Simulation summary

1. Ni2 Pd4 Pt3 in I4/mmm, tetragonal: DFT-r2SCAN average volume per atom 14.2 Å³ per atom
2. ordered K0.25Na0.75BaB6Se in C2, monoclinic: DFT-r2SCAN average volume per atom 14.9 Å³ per atom
3. C4 K1 Se8 Ta8 in P-3m1, trigonal: DFT-r2SCAN average volume per atom 20.9 Å³ per atom
4. CeNi3 in Pm-3m: r2SCAN+rVV10 average volume per atom 14.0 Å³ per atom [experiment: CeNi3 (P63/mmc): volume = 14.80 Å³/atom (diffraction)]
5. Al8 Bi23 Cu1 O48 in P1, triclinic: r2SCANh average volume per atom 15.3 Å³ per atom
6. B5 Ga1 Hf1 Mg1 Sc1 in P-3m1, trigonal: DFT-r2SCAN average volume per atom 11.3 Å³ per atom
7. Ca15Rh(O2)16 in I4/mmm: PBE0 average volume per atom 12.3 Å³ per atom
8. K1 Mo2 O12 P3 in Pbcn, orthorhombic: r2SCAN+U average volume per atom 13.3 Å³ per atom
9. Ir1 Ni9 Pt2 in C2/m, monoclinic: DFT-r2SCAN average volume per atom 11.8 Å³ per atom
10. Na2 O8 Sr3 in C2/m, monoclinic: DFT-HSE06 average volume per atom 13.8 Å³ per atom
11. RhPO4 (rhodium phosphate) in Imma, orthorhombic: DFT-r2SCAN average volume per atom 12.2 Å³ per atom
12. Ac2 Ba2 Ge1 S1 Se2 in Pmma, orthorhombic: r2SCAN+rVV10 average volume per atom 33.6 Å³ per atom
13. I3 La1 Se2 Sn2 in Cmcm, orthorhombic: DFT-r2SCAN average volume per atom 35.2 Å³ per atom
14. ScInSi2Se6 in R3: r2SCAN+rVV10 average volume per atom 24.7 Å³ per atom
15. Mg3Be6Ga8Al2N16 in P-3m1: DFT-r2SCAN average volume per atom 9.8 Å³ per atom
16. Ba2 Ce1 N6 Ti2 Y1 in P-1, triclinic: DFT-r2SCAN average volume per atom 16.9 Å³ per atom
17. WAl in P4/nmm: DFT-r2SCAN average volume per atom 15.3 Å³ per atom
18. Ge1 O6 Ta2 in Cc, monoclinic: DFT-r2SCAN average volume per atom 12.6 Å³ per atom
19. KHf2Ti3C4O2 in P-3m1: DFT-r2SCAN average volume per atom 11.8 Å³ per atom
20. Hf4Ti3In2PbB6N2 in R-3m: DFT-r2SCAN average volume per atom 13.4 Å³ per atom
21. KLi2Ba2F7 in I4/mmm: r2SCAN+rVV10 average volume per atom 14.4 Å³ per atom
22. Li2ThGe2 in P4/nmm: DFT-r2SCAN average volume per atom 18.8 Å³ per atom
23. YB3O6 (yttrium metaborate) in P2_1/c, monoclinic: r2SCAN+rVV10 average volume per atom 9.5 Å³ per atom
24. cubic dizirconium carbide, no spin: DFT-r2SCAN average volume per atom 17.5 Å³ per atom
25. Ba1 Hf1 N7 O3 Ti7 in I4/mmm, tetragonal: DFT-r2SCAN average volume per atom 11.1 Å³ per atom
26. Lu2 O5 Ti1 in Cmcm, orthorhombic: DFT-HSE06 average volume per atom 13.9 Å³ per atom
27. In1 Ir1 Sn1 in F-43m, cubic: DFT-r2SCAN average volume per atom 21.3 Å³ per atom
28. Ti2Mo2Au6N3 in R-3m: DFT-r2SCAN average volume per atom 13.8 Å³ per atom
29. Cs1 N18 Sc2 Si6 W6 in C2/m, monoclinic: DFT-r2SCAN average volume per atom 12.5 Å³ per atom
30. Al1 Si5 Ti3 in Cmcm, orthorhombic: DFT-r2SCAN average volume per atom 14.4 Å³ per atom
31. TaNb2N3 in P-62m: DFT-r2SCAN average volume per atom 11.4 Å³ per atom
32. MgSe (magnesium selenide) in P6_3/mmc, hexagonal: DFT-r2SCAN average volume per atom 20.4 Å³ per atom